Computed values

Crystal & Space group & Case & Functional & Result & experiment \\
\hline
Al3 As4 In2 P1 & Imm2, orthorhombic & (001) plane strained biaxially by +1% & GW (G₀W₀@HSE06) & calculated direct band gap 2.079 eV & - \\
Br1 Ga1 O3 Pb2 & P4/nmm, tetragonal & 9 GPa & HSE06 & calculated direct band gap 2.632 eV & - \\
Hf2 K1 La1 O6 & Amm2, orthorhombic & initial symmetry: Cm (No. 8) & PBE0@PBE & calculated direct band gap 6.384 eV & - \\
O4 Ru1 W1 & I4$_{1}$md, tetragonal & - & HSE06 & calculated direct band gap 1.324 eV & - \\
SnPtS4 & P-3m1 & - & r2SCAN+D3(BJ) & calculated direct band gap 1.454 eV & - \\
CdBH5 & C2/c & -0.5% biaxial strain in the (001) plane & SOGGA & calculated direct band gap 2.296 eV & - \\
C1 O2 & P4$_{2}$/mnm, tetragonal & 4 GPa & PBE0 & calculated direct band gap 10.21 eV & - \\
BaCa3O12 & C2 & - & r2SCAN0 & calculated direct band gap 5.799 eV; median energy of optical transitions 13.60 eV & - \\
Ge1 Li2 Mg1 Te4 & I$\bar{4}$, tetragonal & - & HSE12 & calculated direct band gap 2.467 eV; m$_{h}$* (harmonic average over directions) 0.444 m0 & - \\
C2H7N3O2 & P-1 & - & HISS & calculated direct band gap 5.709 eV & - \\
Cs2AlInC4O12 & P-1 & on the lattice of Cs2AlGaC4O12 & DD-r2SCANH & calculated direct band gap 8.183 eV & - \\
Br2 I6 Nb1 Ta1 & C2, monoclinic & ε_[010] = +0.75%, uniaxial & HSE06+D3 & calculated direct band gap 1.060 eV; E$_{strained}$ − E$_{unstrained}$ 0.355 meV per atom; tension-positive uniaxial stress 0.481 GPa & - \\
ordered InTe$_{0.5}$Se$_{0.5}$ & P3m1, trigonal & - & GW (G₀W₀@HSE06) & calculated direct band gap 1.139 eV & - \\
Ca1 Mg1 Rb2 Sb2 & P$\bar{4}$m2, tetragonal & ε_[001] = +0.5%, uniaxial & evGW0@r2SCAN & calculated direct band gap 2.255 eV & - \\
C$_{6}$H$_{10}$F$_{6}$N$_{2}$Si & P2/c, monoclinic & 2 GPa & DD-r2SCANH & calculated direct band gap 7.448 eV & - \\
Pt1 Se2 & R$\bar{3}$m, rhombohedral & - & r2SCAN+D3(BJ) & calculated direct band gap 0.905 eV & - \\
Nb2 O5 & P$\bar{1}$, triclinic & - & GW (G₀W₀@HSE06) & calculated direct band gap 4.948 eV & Nb2 O5 (orthorhombic, Pbam): band gap 3.5 eV \\
chalcopyrite CuGaTe$_{2}$ & I$\bar{4}$2d, tetragonal & ε_[110] = -0.5%, uniaxial & evGW@r2SCAN & calculated direct band gap 1.168 eV & unstrained CuGaTe2 (I-42d): band gap 1.24 eV (at about 300 K) \\
Al2 O5 Sr2 & Immm, orthorhombic & - & HSE06 & calculated direct band gap 3.782 eV & - \\
Cd4 Mg1 S3 Te2 & R3m, rhombohedral & in the MgZn$_{4}$S$_{3}$Te$_{2}$ lattice & HSE06 & calculated direct band gap 1.212 eV & - \\
Ta4Ir5P5 & I-4 & at 6 GPa & PBE0-1/3 & calculated direct band gap 3.006 eV & - \\
Li3 S1 Se3 V1 & R3m, rhombohedral & - & r2SCAN0 & calculated direct band gap 3.864 eV & - \\
Br4 Si1 & I$\bar{4}$3m, cubic & 1 GPa & revM06 & calculated direct band gap 7.143 eV & - \\
C$_{52}$H$_{32}$N$_{6}$ & P$\bar{1}$, triclinic & 1 GPa & r²SCAN & calculated direct band gap 1.602 eV & - \\